First-principles data

formula, space group, case, method, remark, result, measured
Cu2AlInW4O16, No. 5, -, HSE06, -, volume 11.3 Å³ per atom, -
Cu2ZnSnS4, I-4, +2.4% biaxial strain in the (001) plane, PBEsol+D3(BJ), -, computed band gap 0.17 eV, -
MgBeGe2As4, I-4, on the lattice of MgBeGe2P4, SCAN0, -, computed smallest direct gap 2.316 eV, -
D022 NbPd3, -, (110)-plane biaxial strain: -1%, PET-OMat-S (machine-learned potential), -, volume 15.5 Å³ per atom, unstrained NbPd3 (I4/mmm): volume = 14.90 Å³/atom (diffraction)
L1₂-ordered Pt3Ag, -, (001)-plane biaxial strain: +2.4%, PBEsol, -, lowest optical phonon at the zone centre (negative if imaginary) 104.6 cm⁻¹, -
Ni2CuZn, No. 12, -, PET-OMat-S (machine-learned potential), -, lowest optical phonon at the zone centre (negative if imaginary) 129.5 cm⁻¹, -
Li2AgAuZrS4, No. 23, -, HSE06, -, computed band gap 2.38 eV, -
MgHgS2, No. 122, -, PET-MAD-S 1.6 (machine-learned potential), -, shear modulus (Hill average) 16.68 GPa; Young's modulus (Hill average) 45.56 GPa; elastic constant C11 67.63 GPa; elastic constant C12 50.52 GPa; elastic constant C13 50.44 GPa; elastic constant C33 70.47 GPa, -
B20 PdAl, -, (001)-plane biaxial strain: +1%, PET-MAD-S 1.6 (machine-learned potential), -, volume 14.6 Å³ per atom, -
HfTi3Zn4, No. 139, -, vdW-DF2, doubtful: it includes the strain energy of another functional's geometry, energy of mixing from TiZn and HfZn in the P4/mmm structure 20.53 meV/atom, -
La3CaAu, No. 221, -, HSE06, -, computed band gap 0.00 eV, -
Hg5S2Se2Te, No. 160, -, PBEsol, without LO-TO splitting, highest zone-center phonon frequency 256 cm⁻¹, -
Be2ZnCdSe4, No. 82, -, HSE06, doubtful: it includes the strain energy of another functional's geometry, energy of mixing from BeCdSe2 and BeZnSe2 in the I-42d structure 9.139 meV/atom, -
Mg4Se3S, No. 221, -, LDA, -, energy of mixing from MgS and MgSe in the Fm-3m structure 17.40 meV/atom, -
Rb2SCl4I2, No. 139, -, r2SCAN+D4, -, hole mass (harmonic mean over directions) 0.233 m_e, -
Zn4SSeTe2, Cm, -, PBEsol, -, transverse speed of sound in a polycrystal 2.231 km/s; elastic Debye temperature 256.4 K, -